Computed values

crystal & symmetry & case & observed & theory & result \\
\hline
Mg2SeTe & I-42d & +2.4% biaxial strain in the (001) plane & - & GLLB-SC & calculated E_gap 4.29 eV \\
cubic MoMn2Al & Fm-3m & (001) biaxial strain, ε = -3% & - & rVV10 & cell volume per atom 12.6 Å³/atom \\
monoclinic MgAg2Al2 & C2/m & at a pressure of 1.5 GPa & - & r2SCAN & DOS within ~0.2 eV of E_F 0.244 states/eV per atom \\
orthorhombic Pt2Pd & Fmmm & - & - & PBEsol & cell volume per atom 14.8 Å³/atom \\
r-BN & R3m & +3% uniaxial strain along [11-20] & unstrained BN (F-43m): refractive index = 2.1 (300 K, infrared); unstrained BN (hexagonal, P63/mmc): exciton binding energy = 130 meV & HSE06+BSE & ground-state direct-exciton binding energy 0.807 eV; excitation energy of the lowest-lying bright excitonic state 5.096 eV; index of refraction at 589 nm (excitons included) 2.221 \\
monoclinic Ga3BP4 & Cm & - & - & LDA & bulk elastic modulus 103 GPa \\
trigonal Cd3Cu3S2Se4 & P-3m1 & - & - & HSE06 & calculated E_gap 0.00 eV \\
tetragonal HfSn3O8 & P-4m2 & uniaxial strain ∥ [001]: -1.5%, transverse dimensions constant & - & optB88-vdW & E(ε) − E(0) 1.792 meV per atom; longitudinal stress in uniaxial tension (+) or compression (−) -2.792 GPa \\